Computed values

With r2SCAN meta-GGA, we obtain for CrMn3Co2Ge2 [P-4m2] an E_f of -0.09 eV atom⁻¹.
With r2SCAN meta-GGA, we obtain for orthorhombic ordered Ga₀.₅Al₀.₅As [Pna2₁, No. 33] an E_f of -0.53 eV atom⁻¹.
Calculations on orthorhombic potassium gold phosphide (K₂AuP) [Cmcm, No. 63] with HSE06 hybrid DFT yield an E_f of -0.52 eV atom⁻¹.
With r2SCAN+rVV10, we obtain for CrCl2 [P21/c] an E_f of -1.45 eV atom⁻¹. When CrCl2 (orthorhombic, Pnnm) is measured, the formation enthalpy is -395.4 kJ/mol (298 K).
With r2SCAN meta-GGA, we obtain for rhombohedral Ti₂Fe₂Co₂InSn [R-3m, No. 166] an E_f of -0.19 eV atom⁻¹.
With r2SCAN meta-GGA, we obtain for KPtAs [P63/m] an E_f of -0.59 eV atom⁻¹.
With r2SCAN meta-GGA, we obtain for tetragonal gadolinium nickel borocarbide [I4/mmm, No. 139] an E_f of -0.53 eV atom⁻¹.
With r2SCAN+rVV10, we obtain for monoclinic intermetallic Ca₆Rh [C2/m, No. 12] an E_f of -0.16 eV atom⁻¹.
Calculations on monoclinic Tl₃BrF₂ [P2₁/m, No. 11] with HSEsol yield an E_f of -1.41 eV atom⁻¹.
Calculations on trigonal yttrium copper selenide (YCuSe₂) [P3m1, No. 156] with HSE06 hybrid DFT yield an E_f of -1.45 eV atom⁻¹.
With r2SCAN+U+rVV10, we obtain for monoclinic potassium chromium fluoride (K₂CrF₄) [P2₁/c, No. 14] an E_f of -2.90 eV atom⁻¹.
Calculations on Na5BaBi2 [I41/amd] with r2SCAN meta-GGA yield an E_f of -0.48 eV atom⁻¹.
Calculations on orthorhombic caesium tellurate [Pnma, No. 62] with HSEsol yield an E_f of -1.43 eV atom⁻¹.
With DFT (PBE), we obtain for orthorhombic magnesium osmium boride (MgOs₃B₄) [Cmcm, No. 63] an E_f of -0.22 eV atom⁻¹.
With HSE06 hybrid DFT, we obtain for hexagonal WB₂C₂ [P6₃/mmc, No. 194] an E_f of 0.26 eV atom⁻¹.
Calculations on Mn4Rh [Cmmm] with r2SCAN meta-GGA yield an E_f of -0.25 eV atom⁻¹.
With r2SCAN+U, we obtain for CrVF5 [C2/c] an E_f of -2.98 eV atom⁻¹.
With r2SCAN+rVV10, we obtain for monoclinic TlAl₂AsO₆ [C2/m, No. 12] an E_f of -2.27 eV atom⁻¹.
Calculations on tetragonal intermetallic La₅Al₈ [I-4m2, No. 119] with r2SCAN meta-GGA yield an E_f of -0.47 eV atom⁻¹.
With r2SCAN meta-GGA, we obtain for tetragonal zinc(II) sulfate [I-4, No. 82] an E_f of -1.55 eV atom⁻¹. As measured, ZnSO4 (Pnma) has a formation enthalpy of -983 kJ/mol, or -1.698 eV/atom (powder, standard thermochemical table).
Calculations on trigonal potassium iridium oxide (KIr₂O₆) [P-31m, No. 162] with r2SCAN meta-GGA yield an E_f of -0.99 eV atom⁻¹.
Calculations on rhombohedral lithium nickel fluoride (LiNiF₃) [R-3, No. 148] with r2SCAN+U yield an E_f of -2.64 eV atom⁻¹.
With r2SCAN meta-GGA, we obtain for tetragonal intermetallic Mn₁₁Cu₂Ga₇ [P4/mmm, No. 123] an E_f of -0.17 eV atom⁻¹.
Calculations on Zr3Nb2Si3C [P63/mcm] with r2SCAN meta-GGA yield an E_f of -0.94 eV atom⁻¹.
With r2SCAN+rVV10, we obtain for cubic thorium monotelluride [Fm-3m, No. 225] an E_f of -1.17 eV atom⁻¹.
Calculations on rhombohedral intermetallic Ba₂Ir₃Cd [R-3m, No. 166] with r2SCAN meta-GGA yield an E_f of -0.12 eV atom⁻¹.
With r2SCAN meta-GGA, we obtain for RbCoS2 [Cmcm] an E_f of -0.78 eV atom⁻¹.
Calculations on tetragonal intermetallic Fe₃Co [P4/mmm, No. 123] with r2SCAN meta-GGA yield an E_f of -0.13 eV atom⁻¹.
With r2SCAN meta-GGA, we obtain for tetragonal ordered PtCd₀.₇₅Zn₀.₂₅ [P4/mmm, No. 123] an E_f of -0.43 eV atom⁻¹.
Calculations on orthorhombic BiMn₂O₂(PO₄) [Pnma, No. 62] with r2SCAN+U yield an E_f of -2.16 eV atom⁻¹.
With r2SCAN meta-GGA, we obtain for Rb4P2O7 [Cm] an E_f of -2.38 eV atom⁻¹.
With r2SCAN meta-GGA, we obtain for cubic Eu₂AlSiO₆ [Fm-3m, No. 225] an E_f of -3.27 eV atom⁻¹.